First-principles data

Calculations on ordered SrSe0.25Te0.75 [Cmmm] with PET-MAD-S 1.6 (machine-learned potential) (remark: without LO-TO splitting) yield a top zone-centre optical mode of 158 cm-1.

With HSE06, we obtain for BaTiS4 [C2/c] a calculated energy gap of 2.27 eV.

With PBEsol, we obtain for TiAl2 [Cmmm] (at a pressure of 1.5 GPa) a volume per atom of 15.4 Å³ per atom. Experimentally, TiAl2 (Cmmm) at ambient pressure has a volume of 16.09 Å³/atom (diffraction).

With SCAN+rVV10, we obtain for SnAs4Se7 [P-3m1] a calculated energy gap of 0.39 eV.

With HSE06, we obtain for TiW2Ga3 [Cmmm] a volume per atom of 15.3 Å³ per atom.

With HSE06+D3, we obtain for C4H4O2 [P21] a cell length a of 3.855 angstrom, a cell length b of 7.062 angstrom, a cell parameter along the c axis of 7.630 angstrom, a ρ_calc of 1.371 g/cm^3, a mean nearest-neighbor separation of 1.124 angstrom and a lattice angle β of the conventional cell of 101.3 degrees. Experimentally, C4H4O2 (P21) has a = 7.887, b = 7.121, c = 3.937 Å (single crystal, single-crystal X-ray diffraction, on the paper's own axes).

With PBEsol, we obtain for Pd8CuNiIn6 [I4/mmm] a ΔHf of -0.43 eV/atom.

Calculations on ScBi3Ru2O9 [C2/m] (at a pressure of 10 GPa) with r2SCAN yield a near-Fermi-level density of states (DOS, window half-width ≈ 0.4 eV) of 0.269 states/eV per atom, a near-EF spin polarization of -71.08 % and a max. atomic spin moment ms of 0.736 Bohr magnetons.

Calculations on Rb3TaTe4 [I-43m] with MACE-MPA-0 (machine-learned potential) yield a c11 of 27.30 GPa, a c12 of 6.68 GPa and a c44 of -2.27 GPa.

With PBEsol, we obtain for GdMnRuSi2 [I-4m2] a ρ_calc of 7.678 g/cm^3, a mean nearest-neighbor separation of 2.513 angstrom, a cell length a of 3.963 angstrom, a cell parameter along the c axis of 10.17 angstrom and an average nearest-neighbor distance at the 5-coordinate Si site of 2.394 angstrom.

With PBEsol, we obtain for Sc4BiS3 [Pmmm] a near-Fermi-level density of states (DOS, window half-width ≈ 0.2 eV) of 0.485 states/eV per atom.

With r2SCAN, we obtain for PbLa2O4 [Cmcm] a CBM effective mass of 0.65 m_e.

Calculations on Ni5Cu3 [Cmmm] with r2SCAN yield a polycrystalline P-wave velocity of 5.685 km s⁻¹, a transverse wave speed cT in a polycrystalline solid of 2.898 km s⁻¹ and a Debye temperature ΘD from the average sound velocity of 437.2 K.

Calculations on Si6H12N3OP [R3m] with rVV10 yield a c33 of 21.64 GPa, a c44 of 7.47 GPa and an isotropic Poisson ratio (VRH) of 0.279.

With HISS, we obtain for Nb5Si3 [I4/mcm] (-1.5% uniaxial strain along [100]) a near-Fermi-level density of states (DOS, window half-width ≈ 0.4 eV) of 0.311 states/eV per atom.

With PBEsol, we obtain for CsGeBiCl6 [P312] (lattice fixed to that of CsGeBiBr6) a mean nearest-neighbor separation of 2.827 angstrom and an average nearest-neighbor distance at the 2-coordinate Cl site of 2.726 angstrom.